Computed values

Crystal  Symmetry  measured  Functional  Remark  Result
Hf2ScCsO6  Imm2, no. 44  -  r²SCAN  -  volume 16.9 Å³/atom
La3AlBr3  Pm-3m  -  r²SCAN+rVV10  -  formation energy -1.50 eV/atom
Pd3La2Ge4  Cmcm, no. 63  -  a learned potential, Reuss's bound at 300 K, on a structure that the potential relaxed and DFT didn't  -  Reuss bulk modulus at 300 K by a learned potential 107.6 GPa
Tl4HgI2Cl4  P4/mnc  -  r²SCAN+rVV10  -  formation energy -0.94 eV/atom
HfZrBCl2  P3m1  -  r²SCAN+rVV10  -  share of sunlight that a flat surface absorbs 61 %; plasmonic quality −ε1/ε2 at 633 nm 0.00; reflectance at 633 nm 35 %
Hf3KP4  R-3m, no. 166  -  GGA-PBEsol  -  resistivity at 300 K of a square wire 8 nm wide 73.2 μΩ cm
α-PbO2-type tin dioxide  -  SnO2 (P42/mnm): electronic permittivity = 4.05 (average over crystal directions)  r²SCAN  -  electronic permittivity 4.18
LiTmO2 (lithium thulium oxide)  Pnma, no. 62  -  r²SCAN  4f levels left out  calculated least direct gap 5.54 eV